Computed values

When Cs3CdCl5 in I4/mcm, tetragonal is calculated with DFT (PBEsol), the density is 3.664 g/cm³, the mean distance to the nearest neighbour is 2.901 Å, the lattice constant a is 9.079 Å, the lattice constant c is 15.14 Å and the mean distance from the Cd site to its 4 nearest neighbours is 2.450 Å.
We ran SCAN on ordered RuGe0.75Si0.25 in R3, rhombohedral (remark: doubtful: it includes the strain energy of another functional's geometry) and found that its formation energy is -0.40 eV/atom.
We ran rigid-ion Morse (force field) on ordered Mg0.25Zn0.75O in I-42m, tetragonal (biaxial ε∥ = -1.5%, (100) plane) and found that its volume is 11.7 Å³/atom.
We ran HSE06@PBE on WMo3Te8 in Pmm2 (+2% uniaxial strain along [100], other dimensions held) and found that its computed band gap is 1.10 eV.
When MnCo7 in P4/mmm, tetragonal (biaxial ε∥ = +1%, (110) plane) is calculated with DFT (PBE), the magnetic moment is 1.93 μB/atom.
When orthorhombic potassium niobium oxide is calculated with GW (G₀W₀@LDA), the computed smallest direct gap is 4.648 eV.
Experiment gives unstrained C (diamond, Fd-3m) a hole mass of 1.1 m_e (300 K). When hexagonal diamond (carbon) (+2% equibiaxial strain in (0001), other strain components zero) is calculated with DFT (PBE), the hole mass (harmonic mean over directions) is 0.459 m_e, the energy relative to the unstrained cell is 16.68 meV/atom and the mean in-plane stress, positive in tension is 23.39 GPa.
When ordered Ge0.5Si2.5N4 in I-4, tetragonal (biaxial ε∥ = -0.8%, (001) plane) is calculated with SevenNet-l3i5 (machine-learned potential), the energy relative to the unstrained cell is 1.336 meV/atom and the mean in-plane stress, positive in tension is -2.706 GPa.
As measured, KInSe2 (C2/c) has a volume of 31.17 Å³/atom (diffraction). When KInSe2 in I-42d, tetragonal is calculated with DFT (PBEsol), the volume is 31.7 Å³/atom.
Measurements on Si0.5Ge0.5 (diamond-type random alloy, Fd-3m) find a highest zone-centre phonon of 490 cm⁻¹ (film, 300 K, Raman scattering). We ran Tersoff (force field) on SiGe in P21/m (+2.4% biaxial strain in the (001) plane) (remark: without LO-TO splitting) and found that its highest zone-center phonon is 497 cm-1.
We ran GW (G₀W₀@PBE) on ordered PbZr0.5Ti0.5O3 in P4mm, tetragonal (-3% [110] uniaxial strain) and found that its computed smallest direct gap is 3.809 eV.
In experiments on ScPb2TaO6 (Fm-3m), a = 8.136 Å (powder X-ray diffraction). When cubic ScPb2TaO6 in Fm-3m is calculated with DFT (PBE), the lattice constant a is 8.195 Å, the density is 8.886 g/cm³ and the mean distance to the nearest neighbour is 2.190 Å.
We ran DFT (PBE) on CLYC (cesium lithium yttrium chloride) (-2.4% strain along the [001] axis, no transverse cell relaxation) and found that its static dielectric constant is 12.7.
We ran DFT (PBEsol) on K4Ag2AsBi in Amm2 (-1.5% biaxial strain in the (001) plane) (remark: doubtful) and found that its mean electronic relative permittivity is 7.971 and its long-wavelength refractive index (mean over directions) is 2.823.
We ran DFT (PBEsol) on LaScIn2O6 in R32, rhombohedral and found that its lowest optical phonon at the zone centre (negative if imaginary) is -233.8 cm⁻¹.
We ran DFT (PBEsol) on Zn7S5Se2 in I-4m2, tetragonal and found that its lattice constant a is 3.848 Å, its lattice constant c is 38.03 Å, its density is 4.575 g/cm³, its mean distance to the nearest neighbour is 2.343 Å, its shortest distance from Se to its first shell of neighbours is 2.418 Å and its longest distance from Se to its first shell of neighbours is 2.418 Å.
When HfTiSiGe in Pm is calculated with DFT (PBE), the density of states within about 0.2 eV of the Fermi level is 0.333 states/eV per atom.
We ran PBE+U on ordered LiGdSi0.5Ge0.5 in Pmmn, orthorhombic and found that its volume is 20.5 Å³/atom.
When GaSe (phase not stated) is measured, the formation enthalpy is -161.2 kJ/mol. When beta-gallium(II) selenide is calculated with DFT (r2SCAN) (remark: doubtful: it includes the strain energy of another functional's geometry), the formation energy is -0.69 eV/atom.
When ZnC6 in P6/mmm, hexagonal is calculated with r2SCAN+rVV10, the formation energy is 0.17 eV/atom.
When ordered Hf0.25Ti0.75N in P4/mmm, tetragonal is calculated with optB88-vdW, the computed band gap is 0.00 eV.
When InSbPAs in Pmm2, orthorhombic is calculated with DFT (PBE) (remark: doubtful), the mean Fermi velocity is 6.172 10⁵ m/s.
When CuSn4 in Ccce, orthorhombic (biaxial ε∥ = +3%, (010) plane) is calculated with r2SCAN+D3(BJ) (remark: doubtful), the density of states within about 0.2 eV of the Fermi level is 0.448 states/eV per atom and the energy relative to the unstrained cell is 14.27 meV/atom.
We ran GFN1-xTB (tight binding) on GeSi2N4 in Cc, monoclinic (+1% strain along the [010] axis, no transverse cell relaxation) and found that its energy relative to the unstrained cell is 1.056 meV/atom and its uniaxial stress, positive in tension is 3.088 GPa.
We ran DFT (r2SCAN) on Rb2O in R-3m (on the lattice of Cs2O) and found that its computed smallest direct gap is 0.425 eV.
When Ga4SeS3 in P3m1 is calculated with PET-OMat-S+D3(BJ) (machine-learned potential), the volume is 22.2 Å³/atom.
When ordered Zr0.75Hf0.25O2 in R-3m, rhombohedral is calculated with DFT (PBEsol), the electron effective mass is 0.81 m_e.
We ran DFT (PBEsol) on AuAg2In2 in Aea2, orthorhombic and found that its density of states within about 0.2 eV of the Fermi level is 0.416 states/eV per atom.
We ran DFT (PBE) on Ru2CTe in Pmn21, orthorhombic and found that its formation energy is 0.31 eV/atom.
When NaTiNBr in R3m, rhombohedral (biaxial ε∥ = +1.5%, (0001) plane) is calculated with DFT (PBEsol), the lattice constant a is 3.359 Å, the lattice constant c is 19.87 Å, the density is 4.226 g/cm³, the mean distance to the nearest neighbour is 2.376 Å, the shortest distance from N to its first shell of neighbours is 2.047 Å and the longest distance from N to its first shell of neighbours is 2.047 Å.
When CdGa2GeN4 in I-4, tetragonal (+1.5% equibiaxial strain in (001), other strain components zero) is calculated with WC, the hole mass (harmonic mean over directions) is 0.269 m_e.
When La2FeScO6 in P4/mmm is calculated with MS2 (remark: doubtful), the largest spin moment on one atom is 0.873 μB.